Calculated properties

DFT (LDA) predicts that a 2D form of HfZrMoSe₆ has a total magnetic moment per atom of 0.16 μB/atom. DFT-PBE predicts that a 2D form of Fe₂PCl (uniaxially strained by +0.5% along a shortest lattice vector) has a total magnetic moment per atom of 1.29 μB/atom. DFT (r2SCAN) gives Mg3Cr2O7 (space group Cmcm) a total magnetic moment per atom of 0.33 μB/atom. SCAN gives Ni a total magnetic moment per atom of 0.74 μB/atom. As measured, Ni (Fm-3m) has a saturation moment per atom of 0.61 μB (fcc). PBE+U predicts that BaCrFeO4 (space group Cm) has a total magnetic moment per atom of 0.00 μB/atom. DFT (LDA) gives L10-ordered MnGa a total magnetic moment per atom of 1.12 μB/atom. DFT (r2SCAN) predicts that Co₂Ge (space group Pnma) has a total magnetic moment per atom of 0.58 μB/atom. DFT-PBE gives Rb6KMnAs4 (space group Pmn21) a total magnetic moment per atom of 0.17 μB/atom. DFT (r2SCAN) gives La₂NiGeO₆ (space group R3̄) a total magnetic moment per atom of 0.00 μB/atom. DFT (LDA) gives Mn3Co3S8 (space group R-3m) (+2.4% biaxial strain in the (0001) plane) a total magnetic moment per atom of 0.44 μB/atom. DFT (r2SCAN) predicts that MgNd (space group P4/mmm) (biaxially strained by +1% in the (001) plane) has a total magnetic moment per atom of 0.00 μB/atom. DFT-PBE predicts that LiLu₄Mn₃Sn₄ (space group Cm) has a total magnetic moment per atom of 0.56 μB/atom. DFT-PBEsol gives MnI₂ (space group C2/m) a total magnetic moment per atom of 0.00 μB/atom. DFT-PBE predicts that Sc₂RuFeO₆ (space group R3) has a total magnetic moment per atom of 0.40 μB/atom. DFT (r2SCAN) gives KMn3TaO9 (space group Pmn21) a total magnetic moment per atom of 0.64 μB/atom. PBE+U predicts that MnCo₂B₂O₆ (space group Pnnm) has a total magnetic moment per atom of 0.09 μB/atom. DFT-PBE predicts that NaSmS₂ (space group R3̄m) has a total magnetic moment per atom of 1.25 μB/atom. DFT (r2SCAN) gives NiBr3 (space group R-3) a total magnetic moment per atom of 0.25 μB/atom. DFT-PBEsol gives Mn₂FeTe₃ (space group R32) (biaxially strained by -2.25% in the (0001) plane) a total magnetic moment per atom of 1.61 μB/atom. DFT (LDA) gives TiSTe (space group P-6m2) a total magnetic moment per atom of 0.01 μB/atom. PBEsol+U gives GdPtHgMg (space group F4̄3m) a total magnetic moment per atom of 1.81 μB/atom. hybrid DFT (HSE06) gives KMnBi (space group P4/nmm) a total magnetic moment per atom of 0.00 μB/atom. DFT-PBEsol gives NiFe (space group R3̄m) a total magnetic moment per atom of 1.57 μB/atom. In experiments on Fe0.5Ni0.5 (alloy, Fm-3m), the saturation moment per atom is 1.65 μB (magnetisation). DFT (r2SCAN) gives Ba₄Mn₃F₁₄ (space group P6̄2m) a total magnetic moment per atom of 0.24 μB/atom.